DFT results

Within HSE06, a sheet of InGaSe2 is found to have a computed direct gap E$_{g}$,dir of 2.313 eV.

Within PET-MAD-S 1.6 (machine-learned potential), Nb$_{5}$MoC$_{3}$B$_{3}$ (P3m1) is found to have a mean atomic volume of 12 Å3/atom.

FeCo$_{2}$Pt (C2/m) was studied in PBEsol, where its crystal density equals 12.51 g/cc, its mean nearest-neighbour (NN) spacing equals 2.508 Å, its unit-cell parameter a equals 5.015 Å, its b equals 8.475 Å, its cell parameter along the c axis equals 2.554 Å and its conventional unit-cell parameter β equals 115.6 deg.

Within PBE, LiBaGaF$_{6}$ (P$\bar{3}$1m) is found to have a mean atomic volume of 16 Å3/atom.

Within PBE, CaCoSb (Pmc21) is found to have a magnetization M of 0.0 Bohr magnetons per atom.

GaScCl$_{6}$ (R3) was studied in PET-OMat-S+D3(BJ) (machine-learned potential), where its second-order elastic constant C$_{44}$ equals 4.18 GPa.

A sheet of Sn2SeTe (+1% biaxial strain in its plane) was studied in PBE (remark: doubtful: the k-points may have missed a band edge, or a crossing of bands), where its electron affinity (EA) equals 3.5 eV.

Within PBEsol, MnPtNi6 (P4/mmm) is found to have a crystal density of 11.12 g/cc, a mean nearest-neighbour (NN) spacing of 2.486 Å, a unit-cell parameter a of 3.554 Å, a cell parameter along the c axis of 7.118 Å and a mean bond length between the Pt site and its 12 nearest neighbours of 2.540 Å.

Measurements on AgBr (Fm-3m) find a band gap of 2.5 eV (powder, UV-vis diffuse reflectance). Within PW91, B1 silver bromide is found to have a computed band gap E$_{g}$ of 0.9 eV.

Ga$_{3}$PAs$_{2}$ (P3m1) was studied in PBEsol, where its crystal density equals 4.955 g/cc, its mean nearest-neighbour (NN) spacing equals 2.400 Å, its unit-cell parameter a equals 3.950 Å, its cell parameter along the c axis equals 9.673 Å and its mean bond length between the Ga site and its 4 nearest neighbours equals 2.419 Å.

Hf$_{4}$AuCu (C2/m) (ε$_{biax}$ = -1% in the (001) plane) was studied in PBE, where its mean atomic volume equals 20 Å3/atom.

CoAuIn4 (R-3m) (+2.4% biaxial strain in the (10-10) plane) was studied in PBE, where its unit-cell parameter a equals 4.488 Å, its cell parameter along the c axis equals 23.05 Å, its crystal density equals 8.663 g/cc, its mean nearest-neighbour (NN) spacing equals 2.697 Å, its distance from indium to the closest atom in its first coordination shell equals 2.649 Å and its distance from indium to the furthest atom in its first coordination sphere equals 3.231 Å.

Within LDA, Sb6TeSe5 (P3m1) (remark: doubtful: it includes the strain energy of another functional's geometry) is found to have a heat of formation of -0.2 eV/atom.

MgFeO$_{3}$ (R$\bar{3}$) (ε$_{biax}$ = +1.5% in the (0001) plane) was studied in PBE, where its magnetization M equals 0.4 Bohr magnetons per atom.

Within PET-OMat-S (machine-learned potential), MoGa$_{7}$ (Fm$\bar{3}$m) is found to have a heat of formation of 0.1 eV/atom.

Within PBE, Ag$_{3}$SeS$_{2}$ (P4/mmm) is found to have a heat of formation of 0.3 eV/atom.

Cs$_{2}$AuInBr$_{6}$ (I4/mmm) (lattice fixed to that of Cs$_{2}$AgInBr$_{6}$) was studied in MACE-MPA-0 (machine-learned potential) (remark: without LO-TO splitting), where its highest Γ-point phonon frequency equals 195 cm^-1.

Al$_{2}$PAs (P$\bar{4}$m2) was studied in PW91, where its direction-averaged hole mass m$_{h}$ (harmonic mean) equals 0.297 m_e.

BN (F-43m) was studied in PBEsol, where its average electron effective mass equals 0.38 m_e.

ThCo$_{2}$Ge$_{2}$ (P4/nmm) (FM) was studied in PBEsol, where its mean atomic volume equals 16 Å3/atom.

A nanosheet of vanadium ditelluride (VTe$_{2}$) (ε$_{biax}$ = +2% in plane) was studied in HSE06 (remark: doubtful), where its magnetization M equals 0.5 Bohr magnetons per atom.

Within PET-OMAD-S (machine-learned potential), BaTaO$_{3}$ (Pm$\bar{3}$m) (ε$_{biax}$ = -1.5% in the (111) plane) is found to have a strain energy per atom of 5.483 meV per atom and a ⟨σ$_{∥}$⟩ (tension positive) of -4.293 GPa.

Within PBE0, In$_{4}$AlP$_{4}$As (Cm) is found to have a computed direct gap E$_{g}$,dir of 1.998 eV.

Rb2Sn2O3 (R-3m) was studied in SevenNet-0 (machine-learned potential) (remark: without LO-TO splitting), where its highest Γ-point phonon frequency equals 613 cm^-1.